SnTiPtSe6 [R3]; rev-vdW-DF2; energy of formation -0.55 eV/atom
HfGeO4 [#65]; WC; mean electron mass 0.34 m_e
TiSn3S6Se2 [#166]; LDA; calculated smallest direct gap 0.364 eV
beta-Ga2Se3, biaxial ε∥ = +1.5%, (010) plane; LDA; calculated smallest direct gap 0.976 eV; vs experiment: unstrained Ga2Se3 (β, Cc): band gap = 1.98 eV (300 K, electrical)
ordered Ga0.25Al0.75N [#6]; PBEsol on HSE06 bands + SOC; electron mobility at 300 K (mean over directions) 849.9 cm²/(V s); vs experiment: Ga0.25Al0.75N (alloy, P63mc): electron mobility = 26 cm²/(V s) (film, 5.6e+18 carriers per cm³, n-type, Si-doped)
Ni2SnO4 [#227]; PBEsol (remark: not the ground state); largest spin moment on one atom 1.541 μB; Poisson's ratio (Hill average) 0.382; longitudinal speed of sound in a polycrystal 6.183 km/s; transverse speed of sound in a polycrystal 2.705 km/s; elastic Debye temperature 409.6 K
4H-ZnS [#186], +2.4% axial strain in the [11-20] direction; PBEsol; volume 19.4 Å³/atom; vs experiment: unstrained ZnS (4-layer polytype, P63mc): volume = 19.81 Å³/atom (diffraction)
fluorite-type LuH2 [#225], under +4.5% shear between [001] and [110]; PET-OMat-S (machine-learned potential); energy relative to the unstrained cell 5.573 meV/atom; shear stress 3.770 GPa
CoCuPt8 [Cmmm]; PBEsol; net moment 0.29 μB/atom
ordered PbSe0.25S0.5Te0.25 [#65]; MACE-MPA-0 (machine-learned potential); elastic Debye temperature 181.6 K
Ba4SiGeO8 [Pmn21]; HSE06; volume 16.5 Å³/atom
BaMgB2O5 [C2], +0.5% biaxial strain in the (100) plane; HSE06; calculated smallest direct gap 6.426 eV; energy relative to the unstrained cell 0.225 meV/atom; mean in-plane stress, positive in tension 0.531 GPa
Ag3AuSn2 [P-3m1]; HSE06; density of states within about 0.2 eV of the Fermi level 0.274 states/eV per atom
BeAl2Te2Se2 [#1]; r2SCAN; volume 25.8 Å³/atom
BaTeF6 [C2/m]; PBEsol; volume 25.0 Å³/atom; vs experiment: BaTeF6 (Fdd2): volume = 16.11 Å³/atom (diffraction)
MnP [Cmcm]; PBEsol; density of states within about 0.2 eV of the Fermi level 0.743 states/eV per atom; mean Fermi velocity 1.963 10⁵ m/s
ScGaN2 [P2/m], on the lattice of ScAlN2; r2SCAN; mean distance to the nearest neighbour 2.107 Å; mean distance from the Ga site to its 6 nearest neighbours 2.121 Å
ScYN2 [#129]; r2SCAN; energy of formation -2.06 eV/atom
Bi2S2Te [#139]; HSE06; density of states within about 0.2 eV of the Fermi level 0.254 states/eV per atom
PtCu2Al [P4/mmm]; HISS; density of states within about 0.4 eV of the Fermi level 0.263 states/eV per atom
AlB2 [#191]; r2SCAN; density of states within about 0.4 eV of the Fermi level 0.116 states/eV per atom; Drude plasma energy (mean over directions) 9.226 eV; Drude plasma energy (in the basal plane) 8.487 eV; Drude plasma energy (along c) 10.55 eV; resistivity times mean free path, ρλ (mean over directions) 9.078 10⁻¹⁶ Ω m²; resistivity times mean free path, ρλ (in the basal plane) 10.99 10⁻¹⁶ Ω m²
SnHfO3 [#160]; MACE-MPA-0 (machine-learned potential); shear modulus (Hill average) 54.18 GPa; Young's modulus (Hill average) 142.0 GPa; elastic constant C11 228.8 GPa; elastic constant C12 108.6 GPa; elastic constant C13 77.55 GPa; elastic constant C33 165.1 GPa
Fe2As2O7 [#12]; TASK; calculated band gap 0.00 eV
Cd2Hg3ZnS6 [#8]; HSE06; volume 24.7 Å³/atom